Computed values

Task: estimate the optB86b-vdW result for rock salt silver monofluoride (remark: without LO-TO splitting).
Answer: highest phonon wavenumber at q = 0 (without LO–TO splitting) 186 cm^-1
In the lab, it shows a zone-centre TO phonon of 5.1 THz (NaCl structure).

Task: estimate the r2SCANh result for perovskite yttrium orthoferrite (remark: without LO-TO splitting).
Answer: highest phonon wavenumber at q = 0 (without LO–TO splitting) 662 cm^-1

Task: estimate the B3LYP result for cubic cuprous nitride (Cu3N) [Pm-3m] (remark: without LO-TO splitting).
Answer: highest phonon wavenumber at q = 0 (without LO–TO splitting) 615 cm^-1
Measurements on Cu3N (cubic anti-ReO3, Pm-3m) find a highest zone-centre phonon of 629.1 cm⁻¹ (film, FTIR reflectivity and transmissivity).

Q: What does rVV10 give for rutile-type manganese difluoride (remark: without LO-TO splitting)?
A: The highest phonon wavenumber at q = 0 (without LO–TO splitting) is 452 cm^-1.
As measured, it has a highest zone-centre phonon of 480.5 cm⁻¹ (rutile, antiferromagnetic, 5 K, Raman scattering).

Q: What does HSE06 give for tetragonal zirconium silicon sulfide (ZrSiS) [P4/nmm] (remark: without LO-TO splitting)?
A: The highest phonon wavenumber at q = 0 (without LO–TO splitting) is 345 cm^-1.
Experimentally, it has a highest zone-centre phonon of 347 cm⁻¹ (tetragonal PbFCl-type, single crystal, 300 K, Raman spectroscopy).

Task: estimate the SCAN result for wolframite-type MgWO4 [P2/c] (remark: without LO-TO splitting).
Answer: highest phonon wavenumber at q = 0 (without LO–TO splitting) 934 cm^-1
Experimentally, it has a highest zone-centre phonon of 916.8 cm⁻¹ (wolframite, 298 K, highest Raman-active mode, Ag; infrared modes not listed, Raman spectroscopy).

Q: What does HSE06 give for cubic strontium chloride (remark: without LO-TO splitting)?
A: The highest phonon wavenumber at q = 0 (without LO–TO splitting) is 176 cm^-1.

Task: estimate the LAK result for wurtzite CdS [P63mc] (remark: without LO-TO splitting).
Answer: highest phonon wavenumber at q = 0 (without LO–TO splitting) 294 cm^-1
Experiment gives CdS (F-43m) a highest zone-centre phonon of 246 cm⁻¹ (film, 4.1 nm, 100 K, in situ resonant Raman).

Task: estimate the PET-OMAD, harmonic, on a structure that the potential relaxed and DFT didn't result for 1T-platinum(IV) sulfide (remark: without LO-TO splitting).
Answer: highest phonon wavenumber at q = 0 (without LO–TO splitting) 322 cm^-1
Measurements on PtS2 (P-3m1) find a highest zone-centre phonon of 343 cm⁻¹ (film, Raman).

Task: estimate the HSE06+D3 result for chalcopyrite copper indium sulfide (remark: without LO-TO splitting).
Answer: highest phonon wavenumber at q = 0 (without LO–TO splitting) 343 cm^-1
In the lab, it shows a highest zone-centre phonon of 328 cm⁻¹ (infrared spectroscopy).

Task: estimate the GGA-PBE result for orthorhombic tantalum(V) nitride (Ta3N5) [Cmcm] (remark: without LO-TO splitting).
Answer: highest phonon wavenumber at q = 0 (without LO–TO splitting) 865 cm^-1
As measured, Ta3N5 (orthorhombic Ta3N5, Cmcm) has a highest zone-centre phonon of 910 cm⁻¹ (film, 300 K, Raman spectroscopy).

Task: estimate the PBE+D3 result for zinc-blende GaAs [F-43m] (remark: without LO-TO splitting).
Answer: highest phonon wavenumber at q = 0 (without LO–TO splitting) 264 cm^-1
In experiments on GaAs (F-43m), the highest zone-centre phonon is 267.5 cm⁻¹ (zone-centre TO phonon).

Task: estimate the B3LYP result for B1 lead sulphide (remark: negative for an imaginary frequency, so the structure is unstable in this method; without LO-TO splitting).
Answer: highest phonon wavenumber at q = 0 (without LO–TO splitting) -55 cm^-1
When PbS (Fm-3m) is measured, the highest zone-centre phonon is 65 cm⁻¹ (at 300 K).

Task: estimate the r2SCAN, harmonic result for Ta4AlC3 [P63/mmc] (remark: without LO-TO splitting).
Answer: highest phonon wavenumber at q = 0 (without LO–TO splitting) 714 cm^-1
Measurements on Ta4AlC3 (P63/mmc) find a highest zone-centre phonon of 685 cm⁻¹ (α, highest Raman-active mode, E1g, Raman spectroscopy).

Task: estimate the LDA result for B1 ytterbium monotelluride (remark: without LO-TO splitting).
Answer: highest phonon wavenumber at q = 0 (without LO–TO splitting) 133 cm^-1
When it is measured, the zone-centre TO phonon is 98 cm⁻¹ (IR).

Task: estimate the HSE06 result for hcp zinc [P63/mmc] (remark: without LO-TO splitting).
Answer: highest phonon wavenumber at q = 0 (without LO–TO splitting) 129 cm^-1
Measurements on Zn (P63/mmc) find a highest zone-centre phonon of 4.57 THz (hcp, 80 K, Γ3+ mode).